Calculated properties

compound & symmetry & case & theory & remark & result & experiment \\
\hline
copper disulfide (CuS2) & Pnnm & (010) surface plane & r²SCAN & on (010), next to S & r2SCAN activation energy for dissociation of adsorbed H2O 2.26 eV; E_a(H2O(g) dissociative adsorption, r2SCAN) 1.90 eV; final-state energy for H2O dissociation onto adjacent sites (r2SCAN) 1.38 eV; E_TS(H2O dissociation, r²SCAN) 1.897 eV & - \\
HfSn2(11-21) & P6222 & - & RPBE & - & E_ads(H) from RPBE -0.40 eV; RPBE-calculated adsorption energy E_ads for OH -1.56 eV; relative adsorption energy E_ad(H) − E_ad(OH) at the RPBE level 1.16 eV & - \\
BaAg2GeS4 & I-42m & - & r²SCAN & - & computed direct gap E_g^dir 1.50 eV & - \\
A7 phosphorus & R-3m & - & vdW-DF3-opt2 & - & net magnetization 0.00 μB per atom & - \\
Th2Mg3Cd(21-30) & P63/mmc & - & r²SCAN+rVV10 & - & E_vac − E_F 3.60 eV & - \\
RbC4O4N3H2 & P21/c & - & r²SCAN & - & atomic volume 11.9 A^3/atom & volume 11.94 Å³/atom (298 K, diffraction) \\
wurtzite GaN & P63mc & - & r²SCAN & - & mass per unit volume 6.11 g/cm^3; cohesive energy per atom 4.47 eV/atom & density 6.1 g/cm³ (298 K), cohesive energy 4.64 eV per atom (wurtzite) \\
Hf4C3O & Cmmm & - & r²SCAN+rVV10 & - & formation energy from the elements -1.59 eV/atom & - \\
Hf15RuGe16 & Cm & - & r²SCAN & - & shear elastic modulus 58 GPa; modulus of elasticity 151 GPa & - \\
Li2CaAu3 & P63/mmc & neutral Ca vacancy & r²SCAN & - & net moment change per monovacancy (ΔM_vac) 0.00 μB & - \\
Ca8Mg8(AsO4)7(SeO4)F8(100) & C2 & - & r²SCAN & - & E_surf 1.08 J/m² & - \\
MnCo2Ga4 & Immm & - & r²SCAN & - & B_0 122 GPa & - \\
YNi2 & Fd-3m & (100) surface & the study of adsorption in HSE06 (starting from r²SCAN's structures) & - & energy of hydrogen adsorption with the Heyd–Scuseria–Ernzerhof (HSE06) functional -1.06 eV & - \\
ZrSnTe & P4/nmm & (001) surface & r²SCAN & - & r²SCAN adsorption energy E_ads of molecularly adsorbed H2O -0.62 eV & - \\
AlRuO4 & P21/c & S interstitial defect & r²SCAN & - & lattice volume expansion due to a single sulfur interstitial 16.4 Å3; net cell magnetic moment change ΔM for one added S atom 2 μB & - \\
potassium thioantimonate (K3SbS4) & Cmc21 & - & r²SCAN+rVV10 & - & computed direct gap E_g^dir 2.67 eV & - \\
Nb6PtAu & Pm-3 & - & r²SCAN & - & computed energy gap 0.00 eV & - \\
LiZnCl3 & C2/m & - & r²SCAN+rVV10 & - & formation energy from the elements -1.66 eV/atom & - \\
MnNi15Zn4 & P4/mmm & - & r²SCAN & - & net magnetization 0.53 μB per atom & - \\
Y4Al4O11 & P1 & Co on Al's site & the study of a defect (r²SCAN, against HSE06's band edges) & - & E_form (mid-gap Fermi level, growth conditions favoring the defect) 2.45 eV & - \\
Ca(N3)2 & Fddd & - & a search for surface states (r²SCAN) & - & computed band gap of the surface at the semilocal level 3.73 eV & - \\
Mg8AlSb7F40 & P1 & - & HSE06 & - & computed energy gap 5.65 eV & - \\
X1-gadolinium oxyorthosilicate & - & - & PBEsol, at the ground state's structure & - & Ce(III) 5d level depth below E_C (est.) 0.67 eV & - \\
MgHg2Cd2Te5 & I-4m2 & N interstitial defect & r²SCAN+rVV10, against HSE06's band edges & - & donor transition level below the conduction band minimum 0.80 eV; acceptor charge transition level referenced to the VBM 0.98 eV; deepest defect transition level, from the nearer of the VBM and CBM 0.25 eV & - \\
CdAlAsSe(11-20) & R3m & - & r²SCAN+rVV10 & - & CBM depth below vacuum (semi-local functional) 4.09 eV; semilocal IP 5.71 eV & - \\
B2 FeRh & Pm-3m & (111) surface & r²SCAN & - & E_surf 2.40 J/m² & - \\
SnSb4Se8 & F-43m & - & DD-r²SCANH with spin-orbit coupling & - & computed energy gap 0.89 eV & - \\
Cu2ZnSnTe2Se2 & C2 & interstitial Ag & the study of a defect (r²SCAN+rVV10, against HSE06's band edges) & - & E_form (mid-gap Fermi level, growth conditions favoring the defect) 1.07 eV; energy to form the interstitial from its elemental reservoir at a mid-gap Fermi level 1.04 eV & - \\
CuIn8(PF6)7F6 & P1 & - & r²SCAN & - & formation energy from the elements -2.58 eV/atom & - \\
Ca3Ag5 & P-62m & compare: mixture & RPBE & - & V_0 (RPBE) 25.92 A^3/atom; ΔE_f (RPBE) -0.295 eV/atom & - \\
Bi2InS4I & C2/m & - & r²SCAN+rVV10 & - & atomic volume 26.5 A^3/atom & - \\
Cu3AsS4 & I-42m & - & r²SCAN & - & shear elastic modulus 36 GPa; modulus of elasticity 93 GPa & Cu3AsS4 (phase not stated): shear modulus 47.5 GPa (298 K, ultrasound), Young's modulus 132 GPa (298 K) \\